Calculated properties

r2SCAN predicts that monoclinic K2SbB3O8 (P2_1/c) has a mean atomic volume of 12.5 Å^3/atom. Experiment gives it a volume of 12.45 Å³/atom (293 K, diffraction). r2SCAN predicts that tetragonal Ga4Zn3PdSr2 (P-4m2) has a mean atomic volume of 20.2 Å^3/atom. r2SCAN gives orthorhombic Zn2PdZr (Pmmn) a mean atomic volume of 15.9 Å^3/atom. r²SCAN+U gives tetragonal NpFeCdO6 (P4_2nm) a mean atomic volume of 12.7 Å^3/atom. r2SCAN predicts that tetragonal Ga2Pd2Ba (I4/mmm) has a mean atomic volume of 22.1 Å^3/atom. r²SCAN+rVV10 gives monoclinic TaOBr2Cl (C2/m) a mean atomic volume of 24.7 Å^3/atom. r²SCAN+rVV10 predicts that tetragonal ScSbTe (I4/mmm) has a mean atomic volume of 25.4 Å^3/atom. r2SCAN predicts that tetragonal Cm2Ti2O5S2 (I4/mmm) has a mean atomic volume of 15.4 Å^3/atom. r²SCAN+rVV10 gives orthorhombic Tl2K2RbCl5 (Immm) a mean atomic volume of 31.9 Å^3/atom. r2SCAN gives rhombohedral Co4Fe3 (R-3m) a mean atomic volume of 11.3 Å^3/atom. r²SCAN+rVV10 predicts that monoclinic cesium hexachlorotantalate(V) (C2/c) has a mean atomic volume of 28.2 Å^3/atom. r2SCAN predicts that trigonal SnIn6Ba2 (P-3m1) has a mean atomic volume of 30.2 Å^3/atom.